According to HSE, Sc2Y2CSb2(100) (I4/mmm, no. 139) (4.4 Å thick film) has a calculated band gap of 0.00 eV.

At the HSE level, La2CaP (R-3m, no. 166) shows a calculated band gap of 0.00 eV.

According to DFT-LDA, TiO2 (P6222, no. 180) has a calculated band gap of 3.48 eV. In experiments on TiO2 (anatase, I41/amd), the band gap is 3.2 eV.

According to HSE, TlPO3 (P21/c, no. 14) has a calculated band gap of 5.04 eV.

According to HSE, a (10-10)-oriented film of InAg2Ca (thickness ≈ 8 Å, indices referred to the ordered cell, Cd substituted for the outermost Ag) has a calculated band gap of 0.00 eV.

According to HISS+SOC, AgLaSrSe3(100) (P21/m, no. 11) (22.9 Å thick film) has a calculated band gap of 2.18 eV.

At the HSE level, InAgMg2S4(010) (Cm, no. 8) (10.1 Å thick film) shows a calculated band gap of 2.29 eV.

At the vdW-DF-cx level, the (11-20) surface of BaPdNiGa (R3m) (4.3 Å film) shows a calculated band gap of 0.00 eV.